DFT results

Task: estimate the BLYP result for β-GeTe (remark: of the electrons alone, at long wavelengths).
Answer: RI 7.38 and refractive index anisotropy (Δn) 0.000
In experiments on GeTe (R3m), the refractive index is 6.

Q: What does r²SCANh give for phenakite (Be2O4Si)?
A: The single-crystal elastic constant C33 is 411 GPa, the single-crystal elastic constant C44 is 93.4 GPa and the single-crystal elastic constant C66 is 98.6 GPa.
When it is measured, the C33 is 391 GPa (phenacite, single crystal, 298 K) and the C44 is 91.4 GPa.

Q: What does rVV10 give for zircon DyO4V?
A: The single-crystal elastic constant C33 is 301 GPa, the single-crystal elastic constant C44 is 45.0 GPa and the single-crystal elastic constant C66 is 16.7 GPa.
Experimentally, it has a C66 of 15 GPa (tetragonal I4_1/amd, 298 K, Brillouin scattering).

Q: What does PBE+D3 give for C15 Al2Ce?
A: The Ce spin moment is 0.68 μB.
Experiment gives it an ordered moment of 0.89 μB (for Ce, maximum value in modulated-moment structure).

Task: estimate the revPBE+D3 result for FeSi-type MnSi.
Answer: Mn spin moment 0.94 μB
Experimentally, it has an ordered moment of 0.4 μB (B20, for Mn, approximate, low-temperature helical phase).

Task: estimate the HSE result for pyrope (Al2Mg3O12Si3) (remark: the highest polar mode's).
Answer: zone-centre transverse optical phonon frequency 982 cm⁻¹

Task: estimate the r²SCAN+D4 result for CuFeSe2 in P-42m.
Answer: enthalpy of formation -0.38 eV/atom

Q: What does r²SCAN give for Na2Be4(B2O5)(BO3)2 in P1?
A: The unit cell dimension a is 8.833 Å, the length of lattice vector b is 12.730 Å, the c-axis length is 15.227 Å, the unit-cell parameter α is 90.00 deg, the angle between the a and c axes is 89.98 deg and the lattice angle γ is 69.61 deg.